Calculated properties

formula; symmetry; system; theory; result; observed
trigonal Mo3NbC2N2; #156; -; MACE-MPA-0 (machine-learned potential); "shear modulus (Hill average) 150.9 GPa; Young's modulus (Hill average) 399.6 GPa; elastic constant C11 572.7 GPa; elastic constant C12 250.4 GPa; elastic constant C13 270.6 GPa; elastic constant C33 695.2 GPa"; -
rhombohedral Al4C3; R-3m; +2.4% uniaxial strain along [1-100]; MACE-MPA-0 (machine-learned potential); volume 12 Å³/atom; unstrained Al4C3 (R-3m): volume 11.42 Å³/atom (diffraction)
monoclinic Nb2TiPdSi4 (niobium titanium palladium silicide); #6; -; rev-vdW-DF2; volume 15 Å³/atom; -
rhombohedral AgNO3; #160; on the lattice of KNO3; PBE; calculated smallest direct gap 2.113 eV; -